compound, space group, system, theory, remark, ionization energy [eV], experiment
ScAlSb2 (11-20), "R3m, #160", 4.5 Å thick layer, SCAN, "doubtful: the cells may differ in a second way, such as a distortion that only some of them made, so their differences needn't come from the stated change", 5.1, -
CdHgSTe, R3m, "(11-20) surface, 8.7 Å film", GGA-PBEsol, -, 5.4, -
zirconium(IV) sulfide, -, 2D slab, GGA-PBEsol, -, 6.4, -
chalcopyrite AgInSe2, I-42d, "(110) surface, 8.8 Å film", r²SCAN, -, 5.9, -
BeZn3S3Se (11-20), "R3m, #160", 5.6 Å thick layer, GGA-PBEsol, -, 6.0, -
hexagonal cadmium telluride (11-20), -, 9.3 Å thick layer, HSE06@PBE, -, 5.9, "CdTe (phase not stated): ionisation energy 5.78 eV (p-type, quoted as hole affinity)"
gallium antimonide, -, "(110)-oriented film, thickness: approx. 11 Å", GGA-PBE, -, 4.5, -
SrCaTi2O6, -, "(100)-oriented film, t ≈ 8 Å, outermost O atoms replaced with Se", r²SCAN+D3(BJ)-ATM, -, 7.0, -
magnesium plumbide (110), "Fm-3m, #225", 19.6 Å thick layer, r²SCAN, -, 3.7, -
SiGe5P6, -, 2D slab, GGA-PBEsol, -, 5.6, -
3R-molybdenum disulphide, -, "2D slab, 2 monolayers", PBE+D3(BJ), doubtful, 5.3, "MoS2 (2H monolayer, P63/mmc): ionisation energy 6.02 eV (monolayer, UPS)"
β-silicon nitride (0001), -, 7.3 Å thick layer, WC, -, 5.8, -
CuScSe2 (110), "I-42d, #122", 4.0 Å thick layer, rev-vdW-DF2, -, 5.6, -
Sn2ZnO3, "P2_1/m, #11", "2D slab, 1 monolayer", PBE+D3, -, 5.1, -
ScBiSb2Te6, -, 2D slab, r²SCAN, doubtful, 5.5, -
3R-MoTe2, R3m, "sheet, 2 layers", LDA, doubtful, 4.3, "MoTe2 (P63/mmc): ionisation energy 4.9 eV ((0001) face, photoemission)"
Al2PAs (11-20), "R3m, #160", 9.9 Å thick layer, HSE, -, 6.0, -
GeSc2Te4, I-4m2, "(100) surface, 8.9 Å film", GGA-PBE, -, 4.8, -
Ga2Al3As5, -, "(100)-oriented film, thickness ≈ 8 Å, indexed as {110} in the underlying cubic cell, P substituted for the outermost As", PBE0@PBE, -, 6.2, -
SnSSe, "P2_1/m, #11", "2D slab, 1 monolayer", HSE06@PBE, -, 6.6, -
rock-salt potassium hydride (110), -, 11.9 Å thick layer, LAK, -, 3.7, -
yttrium tantalate (010), "P2/c, #13", 10.7 Å thick layer, PBE0@PBE, -, 9.2, -
alpha-stannous oxide, -, "2D slab, 2 monolayers", LDA, -, 4.8, "SnO (P4/nmm): ionisation energy 4.65 eV (film, p-type, measured in air, photoelectron spectroscopy in air)"
Al3PAsSb (010), "Cm, #8", 4.1 Å thick layer, GGA-PBEsol, -, 5.6, -
Al5P2As3, Imm2, "(100) surface, 7.9 Å film", PBE+D4, -, 5.6, -
ilmenite magnesium metastannate (11-20), -, 10.7 Å thick layer, r²SCAN+D3(BJ)-ATM, -, 7.0, -
orthorhombic BaCl2, Pnma, "(010) surface, 7.0 Å film", r²SCAN, -, 7.3, -
NaTaN2 (11-20), "R-3m, #166", 6.2 Å thick layer, HSE06@PBE, -, 4.6, -
Mg3P2, P-3m1, "(11-20) surface, 8.3 Å film", r²SCAN, -, 4.5, -
cesium tetrabromoaluminate (001), "Pnma, #62", 10.3 Å thick layer, LDA, -, 7.2, -
stishovite (SiO2), P42/mnm, "(110) surface, 15.0 Å film", PBE+D3, -, 7.9, SiO2 (amorphous): ionisation energy 9.4 eV
SnPb3S2Se2, -, sheet, LDA, doubtful, 4.8, -